{"formula": "Sr3Cu2Fe2O5S2", "sg": "I4/mmm", "case": "+2% biaxial strain in the (001) plane, other dimensions held", "xc": "GGA-PBEsol", "net magnetization [Bohr magnetons per atom]": 0.5}
{"formula": "Ag2 Ba1 Mg1 O8 P2", "sg": "P-3", "xc": "DFT-LDA", "remark": "doubtful", "hole effective mass mh* harmonically averaged over directions [m0]": 1.628}
{"formula": "Ba1 Ca1 Mn1 O4", "sg": "I4mm", "case": "+1.5% uniaxial strain along [001], other dimensions held", "xc": "r²SCAN", "net magnetization [Bohr magnetons per atom]": 0.0}
{"formula": "Mo2 Se1 Te7 W2", "sg": "P3m1", "case": "+1% uniaxial strain along [1-100]", "xc": "r2SCAN+rVV10", "a-axis length [Å]": 3.540, "length of lattice vector c [Å]": 28.11, "D_calc [g cm⁻³]": 8.386, "mean NN distance [Å]": 2.696, "minimum first-shell coordination distance d_min of Se [Å]": 2.572, "maximum distance from Se to its first-shell neighbors [Å]": 2.581}
{"formula": "Al1 Mo5", "sg": "Cmmm", "case": "+1.5% biaxial strain in the (010) plane, other dimensions held", "xc": "r²SCAN", "mean NN distance [Å]": 2.702, "minimum first-shell coordination distance d_min of Mo [Å]": 2.652, "maximum distance from Mo to its first-shell neighbors [Å]": 3.291}
{"formula": "Bi4 Cs1 Te6", "sg": "C2/m", "case": "+2% biaxial strain in the (100) plane", "xc": "r²SCAN", "V/N [Å3/atom]": 39, "expt.": "unstrained Bi4 Cs1 Te6 (C2/m): volume 36.49 Å³/atom (293 K, diffraction)"}
{"formula": "C18H16N2O4", "sg": "P-1", "case": "at 4.5 GPa", "xc": "PBEsol+D3(BJ)", "effective mass of electrons [m0]": 2.37}
{"formula": "N1 Sn2 Zn1", "sg": "P6_3/mmc", "case": "on the lattice of Ti2ZnN", "xc": "GGA-PBEsol", "near-Fermi-level density of states (DOS, window half-width ≈ 0.2 eV) [states/eV per atom]": 0.320}